First-principles data

Within PBEsol, cubic FK in #225 is found to have a V/N of 18.5 Å^3/atom. Experimentally, it has a volume of 19.11 Å³/atom (diffraction).
Within PBEsol, cubic AuCs in #221 (biaxially strained by +0.8% in the (110) plane) is found to have a V/N of 36.1 Å^3/atom. Experimentally, unstrained AuCs (Pm-3m) has a volume of 38.60 Å³/atom (293 K, diffraction).
Within PBE, hexagonal CN2Nb2Ti in #187 is found to have a V/N of 10.8 Å^3/atom.
Within GFN1-xTB (tight binding), rhombohedral CGe in #166 (biaxially strained by +1.2% in the (0001) plane) is found to have a V/N of 13.2 Å^3/atom.
Within PBEsol+SOC, CsCl-type RuSc is found to have a V/N of 15.9 Å^3/atom. In the lab, RuSc (Pm-3m) shows a volume of 16.43 Å³/atom (diffraction).
rock-salt CaS was studied in PBEsol, where its V/N equals 22.3 Å^3/atom. In experiments on it, the volume is 23.03 Å³/atom (diffraction).
wurtzite ZnO in P63mc (at 6 GPa) was studied in PET-MAD-S 1.6 (machine-learned potential), where its V/N equals 11.4 Å^3/atom. When ZnO (P63mc) at ambient pressure is measured, the volume is 11.90 Å³/atom (298 K, diffraction).
Within PBE, tetragonal CaPbSe2 in #123 is found to have a V/N of 28.4 Å^3/atom.
tetragonal Ge3Ti in #139 was studied in rev-vdW-DF2, where its V/N equals 17.3 Å^3/atom.
tetragonal BaCu2Se2 in #139 was studied in MACE-MPA-0 (machine-learned potential), where its V/N equals 22.4 Å^3/atom. When it is measured, the volume is 21.52 Å³/atom (diffraction).
tetragonal Al3As2P in #119 was studied in PET-OMat-S (machine-learned potential), where its V/N equals 22.6 Å^3/atom.
Within r2SCAN, cubic C4Ta3Ti in #221 is found to have a V/N of 10.9 Å^3/atom.
rock-salt LiCl in Fm-3m (at 2.5 GPa) was studied in r²SCAN+D3(BJ), where its V/N equals 15.4 Å^3/atom. When LiCl (Fm-3m) at ambient pressure is measured, the volume is 17.00 Å³/atom (diffraction).
Within PBE, cubic Ag in #225 is found to have a V/N of 17.9 Å^3/atom. Experimentally, Ag (Fm-3m) has a volume of 17.06 Å³/atom (diffraction).
rock-salt BaS in #225 was studied in PBE, where its V/N equals 33.5 Å^3/atom. When it is measured, the volume is 32.58 Å³/atom (diffraction).
tetragonal BGaP2 in #115 was studied in PBEsol, where its V/N equals 15.5 Å^3/atom.
Within PET-OMAD-S (machine-learned potential), tetragonal AlRuTi2 in #123 is found to have a V/N of 14.9 Å^3/atom.
C2Ca-I in #139 (uniaxially strained by +3% along [110]) was studied in PET-OMat-S (machine-learned potential), where its V/N equals 16.4 Å^3/atom. In the lab, unstrained C2Ca (P-1) shows a volume of 16.32 Å³/atom (diffraction).
Within PET-OMAD-S (machine-learned potential), rock-salt ZnS in Fm-3m is found to have a V/N of 15.8 Å^3/atom. When ZnS (4-layer polytype, P63mc) is measured, the volume is 19.81 Å³/atom (diffraction).
hexagonal AlRu in #194 was studied in PBE, where its V/N equals 14.1 Å^3/atom. As measured, AlRu (Pm-3m) has a volume of 13.39 Å³/atom (diffraction).
trigonal AgPdSbSn in #156 was studied in PW91, where its V/N equals 22.6 Å^3/atom.
tetragonal AlNbPtRu in #99 was studied in PET-MAD-S 1.6 (machine-learned potential), where its V/N equals 15.0 Å^3/atom.
tetragonal CuNb2Ru in #139 was studied in PBEsol, where its V/N equals 14.9 Å^3/atom.
Within r2SCAN, rhombohedral Al4C3 (uniaxially strained by +0.8% along [0001]) is found to have a V/N of 11.5 Å^3/atom. Experiment gives unstrained Al4C3 (R-3m) a volume of 11.42 Å³/atom (diffraction).